Task: estimate the PET-OMat-S+D3(BJ) (machine-learned potential) result for Ba4Au2BiP [Pmmm].
Answer: bulk modulus 35 GPa

Q: What does rev-vdW-DF2 give for SnS2 [R-3m] (+2.4% strain along [1-100], no Poisson relaxation)?
A: The energy relative to the unstrained structure is 4.566 meV/atom and the tension-positive uniaxial stress is 2.679 GPa.

Q: What does HSEsol give for InSbSe3 [Cc]?
A: The calculated Eg^dir is 1.567 eV.
As measured, InSbSe3 (Pnma) has a band gap of 0.92 eV (optical measurement).

Task: estimate the GGA-PBEsol result for Ag3NbS2Se2 [Cmm2].
Answer: calculated E_gap 1.47 eV

Q: What does HSE06+D3 give for Xe [P63/mmc] (at a pressure of 4.5 GPa)?
A: The lowest q = 0 optical phonon frequency ν_opt (minus sign if imaginary) is 40.09 cm^-1.

Q: What does WC give for HfAg2Rb2Se4 [C222] (remark: doubtful: it includes the strain energy of another functional's geometry)?
A: The ΔEf is -0.95 eV per atom.

Q: What does r²SCAN give for AlCo2Mn [Pm-3m]?
A: The V/N is 11.5 A^3/atom.

Task: estimate the r²SCAN result for Zr3TiSe8 [Cmmm] (-1.5% uniaxial strain along [010]).
Answer: energy relative to the unstrained structure 2.535 meV/atom and tension-positive uniaxial stress -2.041 GPa

Task: estimate the r2SCAN+D3(BJ) result for ordered SnS0.5Se1.25Te0.25 [P3m1].
Answer: ρ_calc 5.612 g/cc, average nearest-neighbor distance 2.694 Å, length of lattice vector a 3.812 Å, c 24.96 Å and mean Sn-site bond distance (CN = 6) 2.710 Å

Task: estimate the r²SCAN result for ScRuBi2O6 [P4/mmm].
Answer: electronic DOS in a window of about ±0.2 eV centered on the Fermi energy 0.276 states/eV per atom, spin polarization around the Fermi energy -68.72 % and maximum spin magnetic moment on a single atom 1.068 Bohr magnetons

Task: estimate the EAM (force field) result for dhcp Al (biaxial ε∥ = +0.75%, (0001) plane) (remark: without LO-TO splitting).
Answer: top zone-centre optical mode 314 cm^-1

Q: What does PET-OMat-S (machine-learned potential) give for LaAgGe2Al [I-4m2] (remark: without LO-TO splitting)?
A: The top zone-centre optical mode is 238 cm^-1.

Q: What does r²SCAN give for Ga4CuRu3 [R-3m]?
A: The ΔEf is -0.30 eV per atom.

Task: estimate the GGA-PBEsol result for Be2Hg3Te5 [R-3m].
Answer: calculated E_gap 0.00 eV

Task: estimate the r²SCAN result for In2Ga5As5Sb2 [R3m].
Answer: V/N 26.1 A^3/atom

Q: What does MS-B86bl give for Al2Pd [Fm-3m]?
A: The V/N is 17.3 A^3/atom.

Q: What does r2SCAN+rVV10 give for Bi9Se4S2 [P-1]?
A: The electronic DOS in a window of about ±0.4 eV centered on the Fermi energy is 0.368 states/eV per atom.

Q: What does r²SCAN give for Li4Au [I4/m]?
A: The V/N is 16.0 A^3/atom.

Q: What does SOGGA give for Al4Co3Rh [P4/mmm]?
A: The electronic DOS in a window of about ±0.2 eV centered on the Fermi energy is 0.486 states/eV per atom.

Task: estimate the GGA-PBEsol result for Ga2Ni2ScSr [P-3m1] (lattice parameters set to SrScPt2Ga2 values) (remark: doubtful: a control may not isolate what it is meant to, or may not be quite as described).
Answer: electronic DOS in a window of about ±0.2 eV centered on the Fermi energy 0.719 states/eV per atom, arithmetic mean of the Voigt and Reuss shear moduli 29.11 GPa, modulus of elasticity (Hill average) 73.07 GPa, stiffness matrix element C11 121.1 GPa, stiffness matrix element C12 39.91 GPa and stiffness matrix element C13 18.76 GPa

Q: What does r²SCAN give for MoPt2 [Immm] (at 4 GPa)?
A: The length of lattice vector a is 2.744 Å, the length of lattice vector b is 3.941 Å, the c is 8.269 Å, the ρ_calc is 18.05 g/cc, the average nearest-neighbor distance is 2.717 Å and the shortest Mo nearest-neighbour distance is 2.744 Å.
As measured, MoPt2 (Immm) has a = 2.765, b = 3.938, c = 8.296 Å (diffraction, on the paper's own axes).

Q: What does r²SCAN give for CuLaSrS3 [Cmcm] (uniaxial strain ∥ [010]: -1.6%)?
A: The length of lattice vector a is 4.070 Å, the length of lattice vector b is 12.76 Å, the c is 10.91 Å, the ρ_calc is 4.529 g/cc, the average nearest-neighbor distance is 2.546 Å and the shortest La nearest-neighbour distance is 2.865 Å.

Q: What does HSE give for GaRhLi2 [F-43m]?
A: The V/N is 13.1 A^3/atom.
In the lab, GaRhLi2 (F-43m) shows a volume of 13.72 Å³/atom (diffraction).

Q: What does r²SCAN give for ordered Pb3Si0.5Ge0.5O [P4/mmm] (remark: doubtful)?
A: The electronic DOS in a window of about ±0.2 eV centered on the Fermi energy is 0.173 states/eV per atom.

Q: What does r2SCAN+D3(BJ) give for C10H8As3O6Nb [C2]?
A: The calculated E_gap is 1.77 eV.

Q: What does GGA-PBEsol give for Sc3Ni2Ag [P4/mmm]?
A: The V/N is 16.6 A^3/atom.

Task: estimate the HSE result for RbLiCuP [P21/m].
Answer: CBM effective mass 0.36 m0

Q: What does TPSS give for Hf2CAs [P63/mmc]?
A: The V/N is 15.8 A^3/atom.

Task: estimate the HSE result for Mo2VHfN2 [Amm2].
Answer: ΔEf -0.65 eV per atom

Task: estimate the HSE result for ordered Sc3Sn0.5Ge0.5S2 [C2/m] (+2% strain along [010], no Poisson relaxation).
Answer: electronic DOS in a window of about ±0.4 eV centered on the Fermi energy 0.408 states/eV per atom

Q: What does r²SCAN give for VNbIr2O8 [Pmmm] (remark: doubtful: the cell isn't fully relaxed)?
A: The ΔEf is -1.85 eV per atom.

Q: What does PET-OMat-S (machine-learned potential) give for PbAu2Gd [Fm-3m]?
A: The ΔEf is -0.62 eV per atom.